Simulation summary

Within r²SCANh, Ta2AlC MAX phase (P63/mmc) is found to have a lattice constant a of 3.077 Å and a lattice constant c of 13.878 Å. In the lab, Ta2AlC (P63/mmc) shows a = 3.08 Å (powder, X-ray diffraction).
CsCdAuS$_{2}$ (Cmme) was studied in r²SCAN, where its calculated least direct gap equals 2.89 eV.
Within rVV10, cubic perovskite KMnF3 (Pm-3m) is found to have a calculated least direct gap of 2.21 eV.
K2Mg(CO3)2 (R-3m) was studied in r²SCAN0, where its isotropic shear modulus equals 29.4 GPa, its isotropic Young's modulus equals 76.8 GPa, its isotropic Poisson's ratio equals 0.306, its elastic constant C11 equals 186 GPa, its elastic constant C12 equals 56.9 GPa and its elastic constant C13 equals 32.2 GPa.
Within BEEF-vdW, stannite-type Cu$_{2}$ZnGeSe$_{4}$ is found to have a lattice constant a of 5.700 Å and a lattice constant c of 11.442 Å. When it is measured, a = 5.61, c = 11.046 Å (diffraction).
delafossite LaCuO2 (R-3m) was studied in revTPSS, where its energy of formation equals -2.22 eV per atom.
Within r²SCAN with spin-orbit coupling, chalcopyrite AgInTe$_{2}$ (cell and ions relaxed in r2SCAN+rVV10) (remark: by independent particles and with the shift to HSE06's gap) is found to have an electronic permittivity of 9.22. Measurements on it find an electronic permittivity of 6.48 (300 K, E perpendicular to [111]).
rhombohedral Bi$_{2}$Se$_{3}$ was studied in r²SCAN+D3, where its energy of formation equals -0.44 eV per atom. As measured, Bi2Se3 (R-3m) has a formation enthalpy of -33.9 kcal/mol (298 K, vapour pressure).
Within RPBE, half-Heusler GdPdBi is found to have a spin moment of Gd of 6.96 μB.
ErPO$_{4}$ (I4$_{1}$/amd) was studied in BLYP, where its volume equals 12.3 Å³ per atom. As measured, ErPO4 (I41/amd) has a volume of 11.73 Å³/atom (diffraction).
inverse spinel MgIn$_{2}$S$_{4}$ (Imma) was studied in GGA-PBEsol, where its volume equals 21.9 Å³ per atom. Experimentally, MgIn2S4 (Fd-3m) has a volume of 21.80 Å³/atom (diffraction).
Within revPBE, chalcopyrite ZnSnP$_{2}$ is found to have a static permittivity of 15.0. Experiment gives it a static permittivity of 10 (chalcopyrite, 300 K).
BaZnP$_{2}$O$_{7}$ (P-1) was studied in HSE06, where its energy of formation equals -2.53 eV per atom.
Fe$_{2}$As (P4/nmm) was studied in GGA-PBEsol, where its energy of formation equals -0.11 eV per atom.
Within r²SCANh, rhombohedral LaAlO$_{3}$ is found to have a calculated least direct gap of 5.26 eV. In the lab, LaAlO3 (R-3c) shows a band gap of 5.6 eV (single crystal, optical measurement).
LaB$_{6}$ (Pm-3m) was studied in BLYP, where its energy of formation equals -0.56 eV per atom. In the lab, LaB6 (Pm-3m) shows a formation enthalpy of -400.4 kJ/mol (298 K, solution calorimetry in Pt).
Within PBE+D3, AgAuTe4 (P2/c) is found to have an energy of formation of -0.05 eV per atom.
Within r²SCAN, In$_{4}$Te$_{3}$ (Pnnm) is found to have a lattice constant a of 12.963 Å and a lattice constant b of 16.065 Å. Measurements on In4Te3 (Pnnm) find a = 12.749 Å (single crystal, single-crystal X-ray diffraction, on the paper's own axes).
L12 ScAl$_{3}$ was studied in GGA-PBE, where its elastic constant C33 equals 180 GPa, its elastic constant C44 equals 70.2 GPa and its elastic constant C66 equals 70.2 GPa.
Within B3LYP, brown phase BaNd$_{2}$CuO$_{5}$ is found to have a volume of 15.1 Å³ per atom. Experimentally, it has a volume of 14.52 Å³/atom (diffraction).
Within PBE0, KEuGeS$_{4}$ (P2$_{1}$) is found to have a volume of 26.6 Å³ per atom. Experiment gives it a volume of 25.33 Å³/atom (167 K, diffraction).
InVO$_{4}$ (Cmcm) was studied in r²SCAN, where its cohesive energy equals 5.33 eV per atom.
Na2MoO4 (Fd-3m) was studied in PBE0, where its electronic permittivity equals 2.70.
Within rev-vdW-DF2, pyrite-type PtAs$_{2}$ is found to have a calculated band gap of 0.07 eV. Measurements on it find a band gap of 0.5 eV.